{"formula": "Ge₄NiPd", "sg": "R3̄m", "xc": "WC", "average volume per atom [Å3/atom]": 16.9}
{"formula": "HfTaTi2O8", "sg": "Pmmm", "case": "+1% biaxial strain in the (001) plane", "xc": "CHGNet 0.3.0 (machine-learned potential)", "average volume per atom [Å3/atom]": 11.8}
{"formula": "Se₅Te", "sg": "C2", "case": "C2 ordering, 33% unlike pairs", "xc": "PET-OMAD-S+D3(BJ) (machine-learned potential)", "average volume per atom [Å3/atom]": 23.6}
{"formula": "wurtzite-derived N₂SiZn", "case": "ε_biax = +2.4% in the (010) plane", "xc": "r²SCAN", "average volume per atom [Å3/atom]": 10.6}
{"formula": "Mo₂Ru₃", "sg": "P3̄m1", "case": "external pressure of 10 GPa", "xc": "SevenNet-0 (machine-learned potential)", "average volume per atom [Å3/atom]": 14.3}
{"formula": "Mn5CdSe", "sg": "P4/mmm", "case": "-1.6% biaxial strain in the (001) plane", "xc": "PET-OMat-S (machine-learned potential)", "average volume per atom [Å3/atom]": 15.8}
{"formula": "CoNiSi₄", "sg": "P4/mmm", "case": "under uniaxial strain of -0.75% in the [100] direction", "xc": "SevenNet-0 (machine-learned potential)", "average volume per atom [Å3/atom]": 13.1}
{"formula": "monoclinic Cu₂GeS₃", "xc": "PET-OMat-S (machine-learned potential)", "average volume per atom [Å3/atom]": 18.8}
{"formula": "Be₄S₇Te", "sg": "F4̄3m", "xc": "MACE-MPA-0 (machine-learned potential)", "average volume per atom [Å3/atom]": 20.2}
{"formula": "GeSi₇", "sg": "I4̄2m", "xc": "Tersoff (force field)", "average volume per atom [Å3/atom]": 20.3}
{"formula": "Hg₄SeTe₄Zn", "sg": "I4̄", "xc": "GGA-PBEsol", "average volume per atom [Å3/atom]": 31.3}
{"formula": "AsIn₂Sb", "sg": "R3m", "xc": "LDA", "average volume per atom [Å3/atom]": 30.6}
{"formula": "CN₅Nb₅Zr", "sg": "P4mm", "xc": "GGA-PBEsol", "average volume per atom [Å3/atom]": 10.8}
{"formula": "HfO₆Sr₂Ti", "sg": "I4/m", "case": "ε_biax = +1.2% in the (001) plane", "xc": "PET-OMat-S (machine-learned potential)", "average volume per atom [Å3/atom]": 13.3}
{"formula": "Mg₂O₆SiTi", "sg": "R3", "case": "under uniaxial strain of -2.4% in the [0001] direction", "xc": "GGA-PBEsol", "average volume per atom [Å3/atom]": 9.3}
{"formula": "Ba3B2As4", "sg": "P212121", "case": "-1% biaxial strain in the (010) plane", "xc": "SevenNet-l3i5+D3(BJ) (machine-learned potential)", "average volume per atom [Å3/atom]": 30.3}
{"formula": "Co₂Si₂Zr", "sg": "I4/mmm", "xc": "MS2", "average volume per atom [Å3/atom]": 13.2}
{"formula": "Hf₇N₈Zr", "sg": "P6̄m2", "case": "ε_biax = +1% in the (101̄0) plane", "xc": "MACE-MPA-0 (machine-learned potential)", "average volume per atom [Å3/atom]": 11.9}
{"formula": "Al₂InN₆Sc₃", "sg": "C2", "case": "under uniaxial strain of -2% in the [001] direction", "xc": "PET-OMat-S (machine-learned potential)", "average volume per atom [Å3/atom]": 10.7}
{"formula": "Ca₂NbO₆Sc", "sg": "P4/mmm", "xc": "GGA-PBEsol", "average volume per atom [Å3/atom]": 12.7}
{"formula": "DyO₃PdRb", "sg": "Imm2", "xc": "MACE-MPA-0 (machine-learned potential)", "average volume per atom [Å3/atom]": 15.3}
{"formula": "CaO₆SrTi₂", "sg": "P4mm", "xc": "GGA-PBEsol", "average volume per atom [Å3/atom]": 11.7}
{"formula": "O₂Sn", "sg": "P2₁3", "xc": "CHGNet 0.3.0 (machine-learned potential)", "average volume per atom [Å3/atom]": 20.7, "measured": "O2Sn (P42/mnm): volume 11.97 Å³/atom (diffraction)"}
{"formula": "HfS₂Se₂Sn", "sg": "P2/m", "case": "ε_biax = +0.5% in the (100) plane", "xc": "PBE+D3(BJ)", "average volume per atom [Å3/atom]": 24.0}
{"formula": "Ba₂O₆PbTi", "sg": "P4/mmm", "xc": "MACE-MPA-0 (machine-learned potential)", "average volume per atom [Å3/atom]": 14.8}
{"formula": "2H-S₂W", "sg": "P6₃/mmc", "case": "ε_biax = -1.5% in the (0001) plane", "xc": "GFN1-xTB (tight binding)", "average volume per atom [Å3/atom]": 16.7, "measured": "unstrained S2W (P63/mmc): volume 17.68 Å³/atom (diffraction)"}
{"formula": "InLa₂Ni₂", "sg": "P4/mbm", "xc": "MACE-MPA-0 (machine-learned potential)", "average volume per atom [Å3/atom]": 22.8}
{"formula": "Al₃As₂GaSb₂", "sg": "Pm", "case": "under uniaxial strain of -1% in the [010] direction", "xc": "PET-OMat-S (machine-learned potential)", "average volume per atom [Å3/atom]": 26.6}
{"formula": "HfO₇TiY₂", "sg": "Cm", "xc": "GGA-PBE", "average volume per atom [Å3/atom]": 12.9}
{"formula": "CaH₄Rb₂", "sg": "I4/mmm", "case": "ε_biax = -3% in the (110) plane", "xc": "PET-MAD-S 1.6 (machine-learned potential)", "average volume per atom [Å3/atom]": 20.2, "measured": "unstrained CaH4Rb2 (I4/mmm): volume 21.57 Å³/atom (diffraction)"}
{"formula": "Al₃As₂P", "sg": "P3m1", "case": "ε_biax = +1.5% in the (112̄0) plane", "xc": "GFN1-xTB (tight binding)", "average volume per atom [Å3/atom]": 21.9}
{"formula": "C₃N₅Nb₈", "sg": "Amm2", "case": "under uniaxial strain of +0.75% in the [010] direction", "xc": "GGA-PBEsol", "average volume per atom [Å3/atom]": 10.9}